DFT results

At the HSE06 level, orthorhombic molybdenum monoarsenide (space group Cmcm, orthorhombic) shows an atomic volume of 15.5 Å^3/atom.
According to PET-MAD-S 1.6 (machine-learned potential), WMo2 (space group P-1) has an atomic volume of 15.9 Å^3/atom.
At the r²SCAN level, orthorhombic MoIrO5 (space group Amm2, orthorhombic) (at p = 4 GPa) shows an atomic volume of 12.8 Å^3/atom.
According to PBEsol, tetragonal Al2Pd5Yb (space group I4/mmm, tetragonal) has an atomic volume of 15.3 Å^3/atom.
At the r²SCAN level, orthorhombic silica (space group P212121, orthorhombic) shows an atomic volume of 14.4 Å^3/atom. When SiO2 (P3221) is measured, the volume is 12.55 Å³/atom (diffraction).
According to PBEsol, monoclinic Au2Ca5 (space group C2/c, monoclinic) has an atomic volume of 30.6 Å^3/atom. Experimentally, Au2Ca5 (C2/c) has a volume of 31.50 Å³/atom (diffraction).
At the MACE-MPA-0 (machine-learned potential) level, cubic CoTi (space group Pm-3m, cubic) (ε_biax = +1% in the (110) plane) shows an atomic volume of 13.4 Å^3/atom.
According to r²SCAN+D3(BJ), trigonal Ga3InSb2As2 (space group P3m1, trigonal) has an atomic volume of 26.8 Å^3/atom.
At the PET-OMat-S (machine-learned potential) level, orthorhombic In4PtIrBa2 (space group Amm2, orthorhombic) shows an atomic volume of 27.5 Å^3/atom.
At the PBEsol level, tetragonal In3NiAg12 (space group P4/mmm, tetragonal) (uniaxial strain ε = -1.2% along [001]) shows an atomic volume of 17.0 Å^3/atom.
According to r²SCAN+SOC, orthorhombic RhW (space group Pmma, orthorhombic) has an atomic volume of 14.6 Å^3/atom.
According to PET-OMat-S (machine-learned potential), trigonal Cu2Co (space group P-3m1, trigonal) (ε_biax = +1.5% in the (0001) plane) has an atomic volume of 11.7 Å^3/atom.
According to LDA, orthorhombic CdMg3CsP3 (space group Pmm2, orthorhombic) has an atomic volume of 23.6 Å^3/atom.
At the r²SCAN+rVV10 level, trigonal Cr2AsTe6 (space group P-31m, trigonal) shows an atomic volume of 26.6 Å^3/atom.
At the r²SCAN level, hexagonal In3PdIrHf3 (space group P-6, hexagonal) shows an atomic volume of 19.9 Å^3/atom.
According to TM, Mn2Rh3Bi (space group P-3m1) has an atomic volume of 15.4 Å^3/atom.
At the rVV10 level, HfSnZnN (space group Cmcm) shows an atomic volume of 19.3 Å^3/atom.
At the AM05 level, Na6CdSn2 (space group C2/m) (-1% biaxial strain in the (100) plane) shows an atomic volume of 28.5 Å^3/atom.
At the CHGNet 0.3.0 (machine-learned potential) level, orthorhombic Ni6TiHf4Mg (space group Imm2, orthorhombic) (ε_biax = -0.5% in the (001) plane) shows an atomic volume of 15.4 Å^3/atom.
According to PBEsol, Ni3C2 (space group P4/mbm) (at 6 GPa) has an atomic volume of 8.5 Å^3/atom.
At the PET-OMAD-S (machine-learned potential) level, monoclinic Al2PtMo4Nb (space group Pm, monoclinic) shows an atomic volume of 15.3 Å^3/atom.
At the r²SCAN+rVV10 level, orthorhombic VMo2TiTe8 (space group Pmm2, orthorhombic) shows an atomic volume of 26.1 Å^3/atom.
According to r²SCAN+D3(BJ)-ATM+SOC, triclinic C4H5Cl3O3 (space group P-1, triclinic) (at p = 6 GPa) has an atomic volume of 9.9 Å^3/atom.
At the rev-vdW-DF2 level, monoclinic MnHgBr6 (space group C2/m, monoclinic) shows an atomic volume of 28.2 Å^3/atom.
According to HSE06, tetragonal PdHf (space group P4/nmm, tetragonal) has an atomic volume of 18.3 Å^3/atom.
At the PET-OMat-S (machine-learned potential) level, rhombohedral Al7P2NSb4 (space group R3m, rhombohedral) shows an atomic volume of 24.3 Å^3/atom.
At the PBEsol level, tetragonal AlAu2BSe4 (space group I-4, tetragonal) shows an atomic volume of 21.1 Å^3/atom.
At the r²SCAN level, Sn6SSe4Te (space group P3m1) shows an atomic volume of 28.1 Å^3/atom.
At the r²SCAN level, cubic WYF6 (space group Fm-3m, cubic) (ε_biax = +1% in the (001) plane) shows an atomic volume of 19.1 Å^3/atom.
According to r²SCAN, rhombohedral InKI3 (space group R-3, rhombohedral) has an atomic volume of 44.8 Å^3/atom.
At the r²SCAN+D3(BJ) level, C6H8B2O4 (space group P-1) shows an atomic volume of 8.7 Å^3/atom. When it is measured, the volume is 9.30 Å³/atom (293 K, diffraction).
At the r²SCAN level, cubic HfAg3NaTe4 (space group P-43m, cubic) (uniaxial strain ε = +0.8% along [001]) shows an atomic volume of 32.6 Å^3/atom.